{"compound": "rhombohedral CsGeCl₃", "space_group": "R3m, No. 160", "system": "-0.75% (0001) biaxial strain", "method": "GW (G0W0@LDA)", "theoretical bandgap energy [eV]": 3.63}
{"compound": "rhombohedral ZrSi₆C₄Ge₃", "space_group": "R3m, No. 160", "method": "PBE", "mass per unit volume [g/cc]": 4.199, "average distance from each atom to its closest neighbor [Å]": 2.088, "lattice parameter a [Å]": 3.076, "c-axis lattice parameter [Å]": 76.09, "mean distance between the zirconium site and the 10 closest atoms [Å]": 2.978}
{"compound": "cubic Cs₂NaAgF₆", "space_group": "Fm3̄m, No. 225", "method": "PET-MAD-S 1.6 (machine-learned potential)", "minimum optical phonon frequency ω_min at the Γ point (imaginary modes negative) [cm⁻¹]": -91.90}
{"compound": "tetragonal Rb₂SnBrClI₄", "space_group": "I4mm, No. 107", "method": "PBE", "conduction-band effective mass [m₀]": 0.39}
{"compound": "2H-BaMnO₃", "space_group": "P6₃/mmc, No. 194", "system": "at p = 1.5 GPa", "method": "PBE", "remark": "not the ground state", "total magnetic moment per atom [μ_B/atom]": 0.60}
{"compound": "orthorhombic NbTi₃Si₂Ge₂", "space_group": "Pmmm, No. 47", "system": "uniaxial strain ε = -0.75% along [001]", "method": "PBE", "first-shell Ge bond distance (max.) [Å]": 2.971, "strain averaged over the two transverse directions [%]": 0.318}
{"compound": "orthorhombic Pb₄Sn₂Ta₂O₁₃", "space_group": "Imm2, No. 44", "method": "PBE", "enthalpy of formation [eV per atom]": -1.96}
{"compound": "ZrO2", "space_group": "P42/nmc", "system": "-0.75% uniaxial strain along [110]", "method": "SCAN", "theoretical minimum direct energy gap [eV]": 4.766, "experiment": "ZrO2 (tetragonal, P42/nmc): smallest direct gap = 5.87 eV (film, nanostructure, 5 nm layers in Al2O3 nanolaminate, Al2O3 absorption subtracted, optical transmission and reflection)"}
{"compound": "In4Ga2P3As3", "space_group": "Cm", "method": "PBE+D3(BJ)", "theoretical bandgap energy [eV]": 0.27}
{"compound": "Cd2Sb2O7", "space_group": "Fd-3m", "method": "PBE", "enthalpy of formation [eV per atom]": -1.28}
{"compound": "hexagonal NbSe₂", "space_group": "P6₃/mmc, No. 194", "system": "at p = 3 GPa", "method": "optB88-vdW", "density of states N(E) averaged over approximately E_F ± 0.2 eV [states/eV per atom]": 0.830}
{"compound": "hexagonal ScMn₆Sn₃Si₃", "space_group": "P6̄m2, No. 187", "system": "+2.4% (0001) biaxial strain", "method": "PBEsol", "lattice strain perpendicular to the (0001) planes [%]": -1.685}
{"compound": "TiCrC2", "space_group": "R-3m", "system": "+1% uniaxial strain along [11-20]", "method": "MACE-MPA-0 (machine-learned potential)", "volume per atom [Å3/atom]": 9.0}
{"compound": "tetragonal ordered Sc₀.₄In₀.₂Al₀.₄N", "space_group": "I4/mmm, No. 139", "system": "uniaxial strain ε = +1% along [001]", "method": "r²SCAN", "conduction-band effective mass [m₀]": 0.33}
{"compound": "orthorhombic Ba₂TiSnO₆", "space_group": "Pmm2, No. 25", "system": "-0.5% (010) biaxial strain", "method": "PET-OMat-S (machine-learned potential)", "volume per atom [Å3/atom]": 14.0}
{"compound": "γ-Li₃VO₄", "method": "PBEsol", "volume per atom [Å3/atom]": 10.8, "experiment": "Li3VO4 (Pmn21): volume = 10.65 Å³/atom (diffraction)"}